| Formula | Space group | Case | Method | Result | experiment |
|---|---|---|---|---|---|
| delafossite YCuO2 | R-3m | - | r2SCAN | lattice constant a 3.533 Å; lattice constant c 17.00 Å | a = 3.53, c = 17.13 Å (3-layer polytype, powder) |
| Nb₂W₃Si₃C₈ | P3m1, #156 | indium on the niobium site (site 1 of 2), x_In = 12.5% | r2SCAN | lattice constant a 3.163 Å; lattice constant c 22.62 Å; mean distance from the doped site to its 4 nearest neighbours 2.185 Å; change in volume per atom 0.097 % | - |
| G-phase MnAl₁₂ | - | tantalum on the manganese site, sublattice concentration 1/4 | r2SCAN | lattice constant a 7.468 Å; mean distance from the doped site to its 12 nearest neighbours 2.726 Å; change in volume per atom 2.173 % | - |
| In3Se2S2 | C2/m | - | r2SCAN | lattice constant a 12.91 Å; lattice constant b 3.886 Å; lattice constant c 6.770 Å; density 5.596 g/cm³; mean distance to the nearest neighbour 2.686 Å; β of the conventional cell 98.24 ° | - |